BaAg2SiS4 (I-42m): theory against experiment

Direct gap. Calculations give 1.86 eV with r2SCAN+rVV10, 1.98 eV with r2SCAN and 2.58 eV with HSE06. Measurements give 2.7 eV (smallest direct gap, powder, diffuse reflectance).

Lattice constant a. Calculations give 6.763 Å with HSE06. Measurements give 6.751 Å (powder X-ray diffraction) and 6.756 Å (single crystal, 277 K, single-crystal XRD).

Lattice constant c. Calculations give 8.138 Å with HSE06. In the lab it is 7.996 Å (powder X-ray diffraction) and 8.009 Å (single crystal, 277 K, single-crystal XRD).

Band gap. Calculations give 0.82 eV with optB88-vdW, 1.40 eV with r2SCAN+D3(BJ), 1.42 eV with r2SCAN, 0.89 eV with PBEsol, 2.02 eV with HSE06, 2.54 eV with DD-r2SCANH with spin-orbit coupling, 0.94 eV with AM05, 2.17 eV with G0W0 with spin-orbit coupling, 2.59 eV with DD-RSH-CAM with spin-orbit coupling, 2.67 eV with DSH, 1.37 eV with r2SCAN+rVV10 and 1.38 eV with MS1. In the lab it is 2.2 eV (powder, diffuse reflectance) and 2.32 eV (powder, diffuse reflectance).